First-principles data

* Ba2H3Br in P-3m1, +3% shear strain between [11-20] and [1-100]: DFT (PBEsol) static dielectric constant 11
* RbNaI2O6 in Pm: DFT (PBEsol) frequency of the lowest Γ-point optical mode (negative values denote imaginary frequencies) -50.41 cm⁻¹, average high-frequency dielectric constant 3.898, direction-averaged n(0) 1.974
* In₂GaZnAu₄Ca₂ in C222: HISS average volume per atom 22 A^3/atom
* Zn₂NaKAs₂ in P3̄m1: DFT (PBEsol) elastic-constant Debye temperature TD 290.1 K
* GeSi₅ in Imm2, at p = 6 GPa: DFT (r2SCAN) longest Ge bond length in the first coordination shell 2.356 Å, volumetric change -5.532 %
* MgNa₂H₄ in I4/mmm: PET-OMat-S+D3(BJ) (machine-learned potential) shear modulus (VRH average) 24.11 GPa, Hill-averaged Young's modulus 58.24 GPa, elastic stiffness coefficient c11 66.97 GPa, elastic stiffness coefficient c12 12.90 GPa, elastic stiffness coefficient c13 18.92 GPa, elastic stiffness coefficient c33 63.36 GPa
* NbLaMg₂O₆ in R3: DFT (PBEsol) heat of formation -2.9 eV per atom
* Zn₃NiLi₄ in P4/mmm: BEEF-vdW average volume per atom 14 A^3/atom
* Sr2Li2CoO2S2 in I4/mmm, -0.75% uniaxial strain along [001]: hybrid DFT (HSE06) computed VBM–CBM gap 0.0 eV
* ZrNb2ReS8 in P3m1: PBEsol+DMFT maximum long-time d-shell magnetic moment in the paramagnetic phase 0.260 μB, largest instantaneous d-shell magnetic moment 1.695 μB, quasiparticle mass renormalization 1.140
* MnP₂ in P6/mmm: DFT (r2SCAN) (remark: not the ground state) heat of formation 0.4 eV per atom
* SnGePb₆ in P3m1: DFT-LDA electronic density of states near the Fermi level (within about 0.2 eV) 0.215 states/eV per atom
* Ga2AlAsSb2 in P3m1, +1.5% uniaxial strain along [0001]: DFT (PBEsol) frequency of the lowest Γ-point optical mode (negative values denote imaginary frequencies) 43.70 cm⁻¹
* ScYRb₂Se₂S₂ in P2/m: DFT (PBEsol) K0 44 GPa
* Al₂In₂P₃Sb in R3m, under biaxial strain of +1% in the (112̄0) plane: DFT (PBEsol) (remark: without LO-TO splitting) highest optical phonon frequency at Γ 420 cm⁻¹
* stannite SnCdCu₂Se₄: DFT (r2SCAN) average volume per atom 25 A^3/atom; vs experimental value: volume 24.26 Å³/atom (diffraction)